Calculations on dimorphite (As<sub>4</sub>S<sub>3</sub>) with HSE06+D3 yield a unit-cell edge length a of 9.338 angstrom, a b-axis length of 8.156 angstrom, a length of lattice vector c of 10.58 angstrom, a density of 3.263 g/cc, an average nearest-neighbor distance of 2.214 angstrom and a shortest S–neighbor distance in the first coordination shell of 2.209 angstrom. Measurements on it find a = 11.21, b = 9.9, c = 6.58 Å (diffraction, on the paper's own axes) and a density of 3.57 g/cm³ (α-dimorphite, X-ray density, X-ray diffraction).

Calculations on W<sub>2</sub>VS<sub>5</sub>Te (space group P3m1, trigonal) with r2SCAN+D3(BJ) yield a net spin moment of 0.10 μ_B/atom.

Calculations on Co5Ni (space group Cmmm) with PBEsol+DMFT yield a maximum long-time d-shell magnetic moment in the paramagnetic phase of 0.954 μ_B, a maximum instantaneous local moment of a d shell of 1.664 μ_B and a m*/m<sub>band</sub> of 2.485.

Calculations on PbRu<sub>2</sub>S<sub>6</sub> (space group P-31m, trigonal) (at p = 6 GPa) with r2SCAN+SOC yield an atomic volume of 17.8 Å³/atom.

Calculations on MnFe<sub>2</sub>Al (space group F-43m, cubic) with RPA@PBEsol (remark: not the ground state; doubtful: it includes the strain energy of another functional's geometry) yield a ΔH<sub>f</sub> of -0.15 eV per atom.

Calculations on Mg<sub>3</sub>HfTi<sub>2</sub>Ag<sub>6</sub> (space group Cmmm, orthorhombic) (-1% uniaxial strain parallel to [100]) with MS-PBEl yield a net spin moment of 0.27 μ_B/atom.

Calculations on Cr<sub>4</sub>Al<sub>3</sub> (space group I4/mmm, tetragonal) ((001) in-plane biaxial strain of -0.8%) with MACE-MPA-0 (machine-learned potential) yield an atomic volume of 12.9 Å³/atom.

Calculations on GaB<sub>3</sub>N<sub>4</sub> (space group Imm2, orthorhombic) (at p = 2 GPa) with rev-vdW-DF2 (remark: doubtful) yield a directional harmonic mean hole mass ⟨1/m<sub>h</sub>*⟩⁻¹ of 0.753 mₑ.